{"compound": "hcp Ni", "system": "-1% biaxial strain parallel to (10-10)", "experiment": "unstrained Ni (Fm-3m): volume = 10.94 Å³/atom (diffraction)", "method": "MACE-MPA-0 (machine-learned potential)", "volume [A^3/atom]": 10.8}
{"compound": "Zn5OTe4", "space_group": "I-4", "method": "HSE06", "volume [A^3/atom]": 24.5}
{"compound": "CsInTe", "space_group": "Cmcm", "method": "r2SCAN", "volume [A^3/atom]": 43.1}
{"compound": "Sm2Ir3PdSi4", "space_group": "P-4m2", "method": "HSE06", "volume [A^3/atom]": 16.9}
{"compound": "V3Co7", "space_group": "C2/m", "system": "-0.5% biaxial strain parallel to (100)", "method": "MEAM (force field)", "volume [A^3/atom]": 11.2}
{"compound": "M-Nb2O5", "system": "uniaxial strain ∥ [110]: -1%", "experiment": "unstrained Nb2O5 (I4/mmm): volume = 14.29 Å³/atom (diffraction)", "method": "r2SCAN", "volume [A^3/atom]": 14.1}
{"compound": "Lu2SSe2", "space_group": "C2", "method": "PBEsol", "remark": "doubtful: it relaxed to a cell whose proportions differ from the given one's by over 8%", "volume [A^3/atom]": 25.4}
{"compound": "Pd7Pb", "space_group": "Fm-3m", "system": "P = 4 GPa", "method": "GFN1-xTB (tight binding)", "volume [A^3/atom]": 16.0}
{"compound": "PdAgZnAl", "space_group": "P-43m", "method": "MACE-MPA-0 (machine-learned potential)", "volume [A^3/atom]": 15.3}
{"compound": "TiO2", "space_group": "P6_3/mmc", "system": "P = 8 GPa", "experiment": "TiO2 (P42/mnm) at ambient pressure: volume = 10.38 Å³/atom (diffraction)", "method": "GFN1-xTB (tight binding)", "volume [A^3/atom]": 19.3}
{"compound": "SnGe3Te4", "space_group": "Pmmm", "method": "r2SCAN", "volume [A^3/atom]": 28.0}
{"compound": "Sn4SiCGe4", "space_group": "P1", "system": "-0.5% biaxial strain parallel to (001)", "method": "optPBE-vdW", "volume [A^3/atom]": 24.9}
{"compound": "Na2CdPbO4", "space_group": "P2/m", "method": "BEEF-vdW", "volume [A^3/atom]": 13.9}
{"compound": "ZrPt2Ge3", "space_group": "I4/mmm", "method": "PET-OMat-S (machine-learned potential)", "volume [A^3/atom]": 18.4}
{"compound": "Ga6AlP6As", "space_group": "R3m", "system": "P = 1 GPa", "method": "HSE06", "volume [A^3/atom]": 20.5}
{"compound": "SrNi3B", "space_group": "Imma", "method": "r2SCAN", "volume [A^3/atom]": 14.6}